Simulation summary

Crystal & Symmetry & System & Theory & Cell volume per atom [Å³/atom] & measured \\
\hline
Hf4TiVN4 & Cm & - & GGA-PBEsol & 13 & - \\
Ga2Ag7 & P-3m1 & +1% uniaxial strain along [0001] & r2SCAN meta-GGA & 17 & - \\
Hf2CN & C2/m & at 3 GPa & GGA-PBEsol & 12 & - \\
Al3RhCu2 & P4/mmm & - & PET-OMAD-S (machine-learned potential) & 13 & - \\
Ru4NbC3N2 & R-3m & - & r2SCAN meta-GGA & 10 & - \\
NbZnAgO4 & I-4 & -0.75% biaxial strain in the (001) plane & HSE06 hybrid DFT & 17 & - \\
Be2Hg2MgTe5 & R3m & at 1 GPa & r2SCAN meta-GGA & 29 & - \\
AlBiS & Cmc21 & - & r2SCAN meta-GGA & 28 & - \\
HfV3S5Te3 & P3m1 & - & r²SCAN+D3(BJ) & 21 & - \\
Mg2CdS2Te & Cmc21 & +1.5% biaxial strain in the (001) plane & r2SCAN meta-GGA & 27 & - \\
Cd4SSe2Te & P-4m2 & +0.5% uniaxial strain along [001] & GGA-PBEsol & 29 & - \\
YScAu2Si2 & P3m1 & - & GGA-PBEsol & 19 & - \\
Ga2SbBi & P-4m2 & - & r2SCAN meta-GGA & 30 & - \\
niobium ditelluride (NbTe2) & Fmm2 & - & r²SCAN+D3(BJ) & 27 & NbTe2 (C2/m): volume 26.20 Å³/atom (diffraction) \\
silicon dioxide (SiO2) & P1 & - & TM & 17 & volume 14.74 Å³/atom (diffraction) \\
ZnAg2Pt6 & Fmmm & - & HISS & 15 & - \\